Calculated properties

Sr3TeO6 (tristrontium tellurate) (I4_1/a), temperature: 300 by r²SCAN => lattice thermal conductivity along the most conductive direction at 300 K (BTE, r2SCAN) 0.81 W/(m K), isotopically pure average lattice thermal conductivity at 300 K (r2SCAN, BTE) 0.76 W/(m K), four-phonon contribution to the total scattering rate of heat-carrying phonons at 300 K (BTE, r2SCAN) 15.8 %, thermal-conductivity-weighted median phonon mean free path at 300 K from r2SCAN BTE calculations 3.1 nm, lattice thermal conductivity along the a axis at 300 K from the Boltzmann transport equation with r2SCAN 0.81 W/(m K), component of the lattice thermal conductivity tensor along b at 300 K (DFT-r2SCAN, BTE) 0.81 W/(m K)
Y2SbTe4 (R-3m), (0001) surface by r2SCAN+rVV10 => surface energy per unit area 0.12 J m-2
Ta3SiO6 (R-3) by r2SCANh => calculated bandgap 1.65 eV
Zr9Mg3C2N10 (P-3m1) by r²SCAN => intermediate-to-maximum principal plasma frequency ratio 1, solar absorptance of a flat surface 51 %, T_vis (daylight, 200 nm thick film) 9 %, quasi-static Q_LSPR (−ε1/ε2) at 555 nm 0.00, R at 555 nm 8 %, polarization contrast in reflectance at 555 nm 0 points
CaTi2O5 (Pmmn) by r2SCANh (remark: without LO-TO splitting) => highest optical phonon frequency at Γ 901 cm⁻¹
Cu4Ge11Te13 (Cm) by r²SCAN => bulk modulus B0 33 GPa
TiRhBe2 intermetallic (Fm-3m) by r²SCAN => ΔEf -0.50 eV per atom
HfMnNi4Ga2 intermetallic (R-3m), (01-18) surface plane by r²SCAN => work function Φ 4.38 eV
MgCl2 (magnesium dichloride) (Fd-3m) by PBE0 => ΔEf -2.02 eV per atom; vs experimental value: MgCl2 (R-3m): formation enthalpy -641.7 kJ/mol (298 K, reviewed thermochemical data)
VGaInO4F (C2/m), temperature: 300 by Boltzmann equation in PET-OMat, on a structure that the potential relaxed and DFT didn't => off-diagonal share of the lattice thermal conductivity at 300 K in an MLIP-based BTE calculation 3.46 %, MLIP-BTE ratio of four-phonon to total scattering for heat-conducting modes at T = 300 K 6.1 %, MLIP-BTE mean free path Λ50 at 50% thermal conductivity accumulation at 300 K 30.7 nm, lattice contribution to the a-axis thermal conductivity at 300 K (MLFF + BTE) 4.68 W/(m K), MLIP-BTE κl ∥ b at 300 K 15.72 W/(m K), c-axis lattice thermal conductivity at 300 K from the Boltzmann transport equation with a machine-learned potential 3.26 W/(m K)
ThScRu4 intermetallic (F-43m) by r²SCAN => calculated density 10.76 g/cc, E_compound − E_competing phases 102 meV/atom, E_coh 6.15 eV per atom, electronic density of states at the Fermi level N(EF) 0.55 per eV per atom
strontium aluminum tantalum oxide (Sr2AlTa3O11) (R-3c) by MPB, on r2SCAN with the gap of HSE06 => short-wavelength limit of anomalous group-velocity dispersion in a waveguide 593 nm
SrCaVMoO6 (Pc) by r²SCAN => largest local moment 1.40 Bohr magnetons, magnetization 0.00 T, energy of the lowest non-ferromagnetic order relative to the ferromagnetic state -154 meV per magnetic atom
calcium beryllium iodide (CaBeI4) (Pnma) by r2SCAN+rVV10 => cell volume per atom 37.1 Å3/atom
rubidium zinc indium arsenide (RbZnInAs2) (Pnma) by HSE06+D3 => ΔEf -0.47 eV per atom
La6CuCd intermetallic (P-6) by r²SCAN => cell volume per atom 31.3 Å3/atom
calcium magnesium copper arsenide (Ca3Mg2Cu2As4) (P-3m1) by r2SCAN's bands fitted to HSE06's (with spin-orbit coupling) => bandgap of the input band structure (HSE06 with SOC) 0.87 eV
beryllium palladium selenide (Be2PdSe3) (P4_2/mmc), temperature: 300 by r²SCAN => lattice thermal conductivity along the most conductive direction at 300 K (BTE, r2SCAN) 40.44 W/(m K), isotopically pure average lattice thermal conductivity at 300 K (r2SCAN, BTE) 36.91 W/(m K), four-phonon contribution to the total scattering rate of heat-carrying phonons at 300 K (BTE, r2SCAN) 6.4 %, thermal-conductivity-weighted median phonon mean free path at 300 K from r2SCAN BTE calculations 82.9 nm, lattice thermal conductivity along the a axis at 300 K from the Boltzmann transport equation with r2SCAN 40.44 W/(m K), component of the lattice thermal conductivity tensor along b at 300 K (DFT-r2SCAN, BTE) 40.44 W/(m K)
RbSi3As3 (Pmn2_1) by an optimally tuned hybrid with spin-orbit coupling => calculated bandgap 1.67 eV
PON (phosphoryl nitride) (Pca2_1) by r²SCAN => cell volume per atom 12.3 Å3/atom
Cs4Te3S3 (P1) by r2SCAN+rVV10 => calculated smallest direct band-gap energy Eg,dir 1.26 eV
Mo2V2NaKO12 (P1) by at 0 K, r2SCAN+rVV10 => maximum rij^S 52.42 pm/V, largest n³r at constant strain 603.0 pm/V, n³r^S/ε in the optimum orientation (ε ∥ applied field) 22.25 pm/V
AgAl2Si2As5 (C2), temperature: 300, grain: 50 by r²SCAN => κL along c at 300 K (r2SCAN-BTE) 9.17 W/(m K), fraction of bulk lattice thermal conductivity retained at a grain size of 50 nm at 300 K (r2SCAN) 30 %
scandium copper aluminum germanide (Sc3CuAl7Ge) (Pmmm), (112) surface plane by r²SCAN => work function Φ 4.25 eV